DFT results

Task: estimate the optB88-vdW result for Ni3Ti-type Pd3Hf.
Answer: mean atomic volume 16 Å³/atom
Experimentally, Pd3Hf (P63/mmc) has a volume of 15.57 Å³/atom (diffraction).

Q: What does HISS give for tetragonal Ta2Mn3O8 (I4_1/a) (cell and ions relaxed in r2SCAN+U)?
A: The theoretical minimum direct energy gap is 4.72 eV.

Q: What does BEEF-vdW give for hexagonal Fe2BP3O12 (P6_3/m) (remark: in its own antiferromagnetic order)?
A: The net magnetic moment μ is 0.0 Bohr magnetons per atom.

Task: estimate the vdW-DF3-opt2 result for monoclinic AlLiSi2O6 (C2/c).
Answer: elastic stiffness c33 266 GPa, elastic stiffness c44 96.0 GPa and elastic stiffness c66 79.8 GPa

Q: What does r²SCAN0 give for CrCl3 (C2/m)?
A: The net magnetic moment μ is 0.8 Bohr magnetons per atom.
Experiment gives CrCl3 (rhombohedral low-temperature phase, R-3) a saturation moment per atom of 0.75 μB (in a saturating field, 2 K, magnetization).

Q: What does PBE give for antifluorite magnesium germanide (Fm-3m)?
A: The E_form is -0.3 eV atom⁻¹.
In the lab, it shows a formation enthalpy of -115.2 kJ/mol, or -0.398 eV/atom (cubic, 298 K).

Q: What does HSEsol give for red bronze Mo3KO9 (C2/m)?
A: The theoretical bandgap energy is 1.1 eV.

Q: What does BEEF-vdW give for monoclinic iodine monochloride (P2_1/c)?
A: The mean atomic volume is 42 Å³/atom.
As measured, it has a volume of 35.72 Å³/atom (diffraction).

Q: What does r2SCAN give for La2O2Te (I4/mmm)?
A: The atomization energy per atom is 6.46 eV atom⁻¹.

Q: What does vdW-DF-cx give for tetragonal manganese germanium diarsenide (I-42d) (remark: in its own antiferromagnetic order)?
A: The net magnetic moment μ is 0.0 Bohr magnetons per atom.

Q: What does HSE06 give for δ-vanadium nitride?
A: The elastic stiffness c33 is 645 GPa, the elastic stiffness c44 is 154 GPa and the elastic stiffness c66 is 154 GPa.
Experimentally, VN (Fm-3m) has a C44 of 133 GPa (film, line-focus acoustic microscopy).

Task: estimate the BEEF-vdW result for scheelite YLF (remark: without LO-TO splitting).
Answer: ω_max(Γ) 440 1/cm
In experiments on it, the highest zone-centre phonon is 447 cm⁻¹ (Raman).

Q: What does r²SCAN+rVV10 give for corundum-type titanium(III) oxide (R-3c)?
A: The effective isotropic shear modulus μ is 96.9 GPa, the Young's modulus (isotropic average) is 256 GPa, the isotropic Poisson's ratio is 0.320, the elastic stiffness c11 is 363 GPa, the elastic stiffness c12 is 166 GPa and the elastic stiffness c13 is 188 GPa.
Measurements on Ti2O3 (R-3c) find a shear modulus of 94.5 GPa and a Poisson's ratio of 0.303 (α-Al2O3 type, 300 K, Hill average of single-crystal constants, ultrasonic pulse).

Task: estimate the BEEF-vdW result for CsInCl3 (I4/m).
Answer: mean atomic volume 35 Å³/atom

Q: What does r²SCAN+rVV10 give for cubic zirconium tungstate (P2_13)?
A: The theoretical minimum direct energy gap is 4.24 eV.
Experiment gives it a band gap of 4.0 eV.

Q: What does optB88-vdW give for rhombohedral CrSc3O6 (R-3) (remark: without LO-TO splitting)?
A: The ω_max(Γ) is 675 1/cm.